Calculated properties

Al2O3 (space group Cm, #8) by r2SCAN (remark: without LO-TO splitting) => highest optical phonon frequency at Γ 988 cm⁻¹ [observed: Al2O3 (corundum, R-3c): highest zone-centre phonon = 751 cm⁻¹ (ceramic, Raman backscattering)]
In(OH)3 (space group R-3) by r2SCAN => total magnetic moment per atom 0.00 μ_B/atom
NiPtS2Br2 (space group P-3m1), (0001) surface by r2SCAN+rVV10 => ionization energy 5.69 eV
Zr5N6 (space group C2/m) by r2SCAN => width of the transparency window above the lowest plasmon 0.33 eV, spectral width of the hyperbolic region 0.00 eV, C*ab 23, CIE 1976 lightness (L*) 46, CIELAB a* 2, b* value -23
La2O2(O2) (space group C2/m) by HSE06 => calculated Eg^dir 5.44 eV
AsCaCo7Hf5Sb7TaTi (space group R3m, #160), temperature: 300 by Boltzmann equation in PET-MAD, on a structure that the potential relaxed and DFT didn't => directionally averaged lattice contribution to the thermal conductivity at 300 K (MLFF + BTE) 5.90 W/mK, κph at 300 K along the most thermally conductive direction, from the BTE using a machine learning potential (MLP) 7.78 W/mK, lattice contribution to the thermal conductivity at 300 K, minimized over direction (Boltzmann equation, ML interatomic potential) 2.12 W/mK, MLIP-based Boltzmann-transport lattice thermal conductivity anisotropy (highest/lowest direction) at 300 K 3.67, orientation-averaged phonon thermal conductivity at 300 K excluding phonon-isotope scattering (BTE with MLIP force constants) 5.93 W/mK, MLIP-predicted mean relative line width of the phonon modes at 300 K from the Peierls-Boltzmann equation 0.75 %
CsKSb (space group R-3m, #166), (0001) surface by r2SCAN+rVV10 => ionization energy 1.96 eV
BaPbTi2O6 (space group P4mm) by r2SCANh => total magnetic moment per atom 0.00 μ_B/atom
ordered Sn0.5Ge0.5O2 (space group P2_1/c, #14) by r2SCAN => high-frequency dielectric constant ε∞ (r2SCAN) 4.13
CdGa30P30S (space group R3, #146), spin polarization neglected by r2SCANh => mass per unit volume 4.17 g/cc
Na2NiO4Pb (space group P4_122, #91) by r2SCAN+U => mass per unit volume 6.64 g/cc, formation energy ΔEcp relative to the most competing phases 20 meV per atom
Cd2GeP4Sn (space group I-4, #82) by r2SCANh => ΔHf -0.18 eV atom⁻¹
BaCu6O4 (space group P2_1/c, #14), temperature: 300 by Boltzmann equation in r2SCAN+U => mean phonon thermal conductivity κph at 300 K calculated using r2SCAN with a Hubbard U correction 0.65 W/mK, minimum over directions of the lattice thermal conductivity κl at 300 K from Boltzmann transport using r2SCAN with a Hubbard U correction 0.57 W/mK, lattice thermal conductivity anisotropy κ_max/κ_min at 300 K (r2SCAN+U, BTE) 1.24, average frequency-normalised phonon broadening at 300 K from r2SCAN+U Boltzmann transport calculations 6.07 %, proportion of κ_lat due to intermode phonon tunnelling at 300 K (Boltzmann transport, r²SCAN+U) 55.81 %
CaCrTi(PO4)3 (space group R3c), (11-26) surface by r2SCAN+U (remark: perhaps lowered by a distortion) => γ_surf 1.00 J/m²
Hf3Sc (space group P6_3/mmc, #194) by r2SCAN => total magnetic moment per atom 0.00 μ_B/atom
B6YZr2 (space group P6/mmm, #191) by r2SCAN => ΔHf -0.90 eV atom⁻¹
beta-CN2Sr (space group R-3m, #166) by r2SCANh, of the electrons alone, at long wavelengths => linear birefringence 0.400, index of refraction 1.718
GeLuSe3 (space group P-31m, #162) by a fit to the RPA's screening (on r2SCAN's bands) => range-separation parameter 1.23 Å⁻¹
Li3O8Ti4 (space group Cm, #8) by r2SCAN, for the best-conducting or the mean polarisation => ħω_p of the lowest plasmon (most conductive polarisation or polarisation average) 1.54 eV
TlPbF3 (space group Pm-3m) by r2SCAN+rVV10 => B0 50 GPa
CuInK2Sb2 (space group Ibam, #72), (051) surface by r2SCAN+rVV10 => γ_surf 0.34 J/m²
O8Pt2SnZn2 (space group P4_32_12, #96) by Boltzmann equation in r2SCAN => proportion of κL due to wave-like phonon tunnelling at 300 K (Boltzmann equation, r2SCAN) 2.33 %, κL,max/κL,min (r2SCAN, 300 K) 1.1, minimum over directions of the r2SCAN lattice thermal conductivity (LTC) at 300 K 11.66 W/mK, mean relative phonon linewidth at 300 K (r2SCAN) 0.9 %, directionally averaged lattice thermal conductivity κL at 300 K from the r2SCAN phonon BTE 12.12 W/mK
AsCsGa2O9RbTa (space group P2_12_12_1, #19) by r2SCAN => mass per unit volume 4.64 g/cc, formation energy ΔEcp relative to the most competing phases 39 meV per atom, cohesive energy Ec 5.09 eV atom⁻¹
Al4As4Ca (space group P-3m1, #164) by r2SCAN, at 300 K with vibrations => equilibrium volume at 300 K (r2SCAN + phonons) 23.38 Å³ per atom
AgUS3 (space group R3c) by HSE06 => calculated Eg^dir 1.23 eV, calculated band gap with SOC 1.04 eV
CaH6Mg2 (space group P-31m, #162) by HSE06 => calculated band gap 4.39 eV
CdGaHg (space group I4mm, #107) by r2SCAN+rVV10 => spin polarization of the current (negative for minority spin) 0.00 %, rms electron velocity at the Fermi level 11.89 10⁵ m/s, ωp,min over all directions 7.09 eV, ρ × λ 9.8 10⁻¹⁶ Ω m², best-axis ρλ product 9.5 10⁻¹⁶ Ω m², resistivity–mean free path product along the least favorable axis 10.6 10⁻¹⁶ Ω m²
Au2InTb2 (space group P4/mbm, #127) by phonons alone in r2SCAN, at 300 K => mean free path of conduction electrons at 300 K with the r2SCAN meta-GGA 3.9 nm
ClFGaO3P (space group P3, #143) by a learned potential, harmonic, on a structure that the potential relaxed and DFT didn't => minimum optical mode frequency at Γ from a machine-learning force field (MLFF, imaginary modes negative) 12 cm⁻¹, highest zone-centre mode wavenumber from an ML force field neglecting LO/TO splitting 1149 cm⁻¹, lowest phonon frequency at cell-doubling wavevectors from a machine-learning potential (negative if imaginary) -24 cm⁻¹, imaginary soft-mode frequency from an ML potential (most negative value, 0 if none) -24 cm⁻¹, upper limit of the phonon spectrum predicted by an ML potential 1250 cm⁻¹
Al2FeNi (space group Pmmm, #47) by r2SCAN => average volume per atom 12.2 Å³ per atom
Cu3TaTe4 (space group Fmm2, #42) by HSE06 => calculated Eg^dir 1.97 eV
Ti3Be7Si2 (space group C2) by r2SCAN => B0 145 GPa